Simulation summary

According to LDA, Tl2NiZrTe4 in I-42m has a density of states within about 0.2 eV of the Fermi level of 1.037 states/eV per atom, a spin polarisation near the Fermi level of -5.54 % and a largest spin moment on one atom of 0.234 μB.
According to PET-OMat-S (machine-learned potential), Ag8Cu7Al in P3m1 has an energy of formation of 0.07 eV/atom.
At the PBE+D3(BJ) level, BiSb₃S₂Te₄ in Cm, no. 8 (under uniaxial strain of +0.8% in the [100] direction) shows a longest distance from Bi to its first shell of neighbours of 3.214 Å and a mean transverse strain of -0.220 %.
At the r2SCAN level, silver copper sulfide in Cmcm, no. 63 (under uniaxial strain of -1.2% in the [100] direction) shows a volume of 18.3 Å³/atom. In experiments on unstrained AgCuS (Cmcm), the volume is 18.00 Å³/atom (diffraction).
At the PBE level, scandium tantalum oxide (Sc₃TaO₇) in C222₁, no. 20 ((001)-plane biaxial strain: -2%) shows a longest distance from Ta to its first shell of neighbours of 2.019 Å and a strain normal to the (001) plane of 1.516 %.
At the r²SCAN+D3(BJ) level, ordered InSe₀.₅S₀.₅ in P6̄m2, no. 187 (remark: doubtful: it includes the strain energy of another functional's geometry) shows an energy of formation of -0.71 eV/atom.
At the vdW-DF-C09 level, CuIn intermetallic in Imma, no. 74 (in the unit cell of AuIn) shows a calculated band gap of 0.00 eV.
At the MACE-MPA-0 (machine-learned potential) level, RhCo₅Al₆ intermetallic in P4/mmm, no. 123 shows a lowest optical phonon at the zone centre (negative if imaginary) of 79.39 cm⁻¹.
At the CHGNet 0.3.0 (machine-learned potential) level, Be5Pd in F-43m shows a longitudinal speed of sound in a polycrystal of 6.196 km/s, a transverse speed of sound in a polycrystal of 3.213 km/s and an elastic Debye temperature of 514.0 K.
According to r2SCAN, hafnium zirconium titanium silicide (HfZrTi₂Si₄) in Pmmm, no. 47 (pressure: 5 GPa) has a longest distance from Ti to its first shell of neighbours of 2.877 Å and a change in volume of -4.195 %.
At the MACE-MPA-0 (machine-learned potential) level, KTi₂CP in P4mm, no. 99 ((110)-plane biaxial strain: -2.25%) shows a lowest optical phonon at the zone centre (negative if imaginary) of 93.18 cm⁻¹.
According to PBEsol, Pt₂BeGa intermetallic in Fm3̄m, no. 225 has a density of states within about 0.2 eV of the Fermi level of 0.463 states/eV per atom and a mean Fermi velocity of 7.131 10⁵ m/s.
According to rigid-ion Morse (force field), Ca2ZrTiO6 in I4/m has a volume of 12.3 Å³/atom.
At the PBE+U level, Li6Mn2CoO6 in C2/c shows a volume of 10.2 Å³/atom.
According to MACE-MPA-0 (machine-learned potential), Pb3ZrNb2O9 in P4mm has a volume of 14.4 Å³/atom.
At the LDA level, CdCl2 in P42/mnm shows a hole mass (harmonic mean over directions) of 1.606 m_e.